formula, symmetry, system, measured, functional, remark, result
Ga4Al2BP7, R3m, "Sn substituting for Ga (site 4 of 4), 1 in 16", -, r2SCAN+rVV10, doubtful: it includes the strain energy of another functional's geometry, energy of substitution 1.77 eV
In₂Pt₄HfSc, #187, "neutral Sc-site vacancy, 32 atoms per supercell, pure elements as reference", -, r2SCAN+SOC, doubtful: it includes the strain energy of another functional's geometry, formation enthalpy 4.49 eV
CdBa₂, #139, "(110) face, t_film = 14.8 Å", -, r2SCAN+SOC, -, surface energy γ 0.39 J/m2
ordered ZnS₀.₅Se₀.₅, #25, -, -, HSE, -, calculated width of the largest electronic gap close to EF 2.780 eV; calculated energy gap between occupied and unoccupied states 2.780 eV
OsSbTe, #14, "Ru on the Os site, 1 out of 16", -, PET-MAD-S 1.6 (machine-learned potential), -, energy of substitution -0.71 eV
La2NiAl4Ge2, I4/mmm, "Sr substituting for La, 1 in 8", -, r²SCAN, -, electronic density of states near the Fermi level (within about 0.4 eV) 0.425 states/eV per atom
ordered Cd₀.₈₇₅Hg₀.₁₂₅Se, #156, "neutral Se-site vacancy (site 1 of 8), 48 atoms per supercell, pure elements as reference", -, GGA-PBEsol, -, formation enthalpy 2.74 eV
Sr2TiTaO6, Fm-3m, "neutral N interstitial, 30-atom cell", -, r²SCAN, -, electronic density of states near the Fermi level (within about 0.4 eV) 0.312 states/eV per atom
NbAu2, P6/mmm, "(10-10) surface, 8.0 Å film", -, r2SCAN+SOC, -, electronic density of states near the Fermi level (within about 0.2 eV) 0.846 states/eV per atom
CsBH4, F-43m, -, CsBH4 (phase not stated): density = 2.404 g/cm³ (cubic), HSE, -, unit-cell edge length a 7.382 Å; theoretical density 2.440 g/cm3; ⟨dNN⟩ 1.547 Å; minimum nearest-neighbour distance 1.227 Å
SnSTe, #5, -, -, r²SCAN, -, electronic density of states near the Fermi level (within about 0.4 eV) 0.252 states/eV per atom
Ga₄AuPt₃Ba₂, #115, "neutral Pt-site vacancy (4-fold site), 30 atoms per supercell, pure elements as reference", -, rMS-RPBEl, doubtful: it includes the strain energy of another functional's geometry, formation enthalpy 1.20 eV
Ge₃SSeTe, #8, "(010) face, t_film = 9.9 Å", -, r²SCAN, -, electron affinity (EA) 4.10 eV
CaPb4S5, Immm, "neutral Ca-on-Pb antisite (site 2 of 2), 30-atom cell, from the pure elements", -, SevenNet-l3i5 (machine-learned potential), -, formation enthalpy -3.11 eV
ZnReF6, R-3, "(11-20) surface, 5.2 Å film", -, HISS, -, calculated band gap 4.63 eV
AuScY₂, #44, "(010) face, t_film = 7.6 Å", -, r²SCAN, -, electronic density of states near the Fermi level (within about 0.2 eV) 1.595 states/eV per atom
TiSiO₄, #216, -, "Ti0.5Si0.5O2 (alloy): static permittivity = 23 (sol-gel film calcined at 600 C, 0.5 kHz to 13 MHz, approximate)", r2SCAN+D3(BJ), -, static dielectric constant 4.7
TeO₃, #167, -, "band gap = 3.25 eV (VF3-type rhombohedral (phase I, beta-TeO3), powder)", HISS, -, calculated width of the largest electronic gap close to EF 3.746 eV; calculated energy gap between occupied and unoccupied states 3.746 eV
Ni₄Sc₃Ge₄, #71, "As on the Ge site (9-fold site), 1 out of 12", -, HSE, -, electronic density of states near the Fermi level (within about 0.4 eV) 0.333 states/eV per atom
Cs₂SiF₆, #225, "In on the Si site, 1 out of 4", -, r²SCAN, -, calculated width of the largest electronic gap close to EF 7.287 eV; calculated energy gap between occupied and unoccupied states 0.000 eV
RuTa₄, #87, "(110) face, t_film = 10.2 Å", -, GGA-PBEsol, -, work function φ 4.10 eV
SnHgCu₂S₄, #121, "Ti on the Sn site, 1 out of 4", -, PET-OMAD-S (machine-learned potential), -, energy of substitution -2.21 eV
Zn₈Pd, #139, -, -, r2SCAN+SOC, -, electronic density of states near the Fermi level (within about 0.4 eV) 0.244 states/eV per atom
CdSiN₂, #33, -, -, SCAN+rVV10, doubtful: it includes the strain energy of another functional's geometry, formation energy -0.80 eV/atom